Measurements on BaZrO3 (Pm-3m) find a volume of 14.73 Å³/atom (diffraction). According to DFT-PBE, cubic BaZrO3 (#221) (initial structure: P4mm) has a volume of 15.2 Å³ per atom.
According to PET-OMat-S (machine-learned potential), In2GaSb2Bi (#44) (uniaxial [001] strain of -4.5%) has a volume of 35.1 Å³ per atom.
Experiment gives FeAs (MnP type, Pnma) an ordered moment of 0.5 μB (for Fe, double-helical spin order). At the DFT-PBEsol level, FeAs (#194) (wurtzite input cell) (remark: not the ground state) shows a density of states within about 0.2 eV of the Fermi level of 1.250 states/eV per atom, a mean Fermi velocity of 2.409 10⁵ m/s, a spin polarisation near the Fermi level of -47.43 %, a largest spin moment on one atom of 1.538 μB and an energy relative to the P63/mmc structure of 430.1 meV/atom.
At the DFT-PBE level, Hf2NbTiO8 (#111) (uniaxial [001] strain of +0.8%) shows a volume of 10.9 Å³ per atom.
At the DFT (LDA) level, CrTi2HfN4 (P2/m) (-0.8% biaxial strain in the (001) plane) shows a density of states within about 0.2 eV of the Fermi level of 0.435 states/eV per atom, a spin polarisation near the Fermi level of -10.16 %, a largest spin moment on one atom of 1.294 μB, an energy relative to the unstrained cell of 2.199 meV/atom and a mean in-plane stress, positive in tension of -4.584 GPa.
In experiments on GeO2 (P42/mnm), the C44 is 161.5 GPa (single crystal, ultrasonics), the Poisson's ratio is 0.256 (rutile, 293 K, Hill average of single-crystal elastic constants, ultrasonic pulse), the longitudinal speed of sound is 8.56 km/s (rutile, 298 K), the transverse speed of sound is 4.9 km/s (rutile, 298 K) and the Debye temperature is 870 K (tetragonal). According to rigid-ion Morse (force field), rutile GeO2 (#136) has an elastic constant C44 of 168.9 GPa, a Poisson's ratio (Hill average) of 0.256, a longitudinal speed of sound in a polycrystal of 9.014 km/s, a transverse speed of sound in a polycrystal of 5.164 km/s and an elastic Debye temperature of 809.2 K.
According to DFT-PBE, CoMn3Te4 (#12) has a formation energy of -0.08 eV per atom.
According to PET-OMat-S (machine-learned potential), SnGeSi6 (#160) (remark: without LO-TO splitting) has a highest zone-center phonon frequency of 469 cm⁻¹.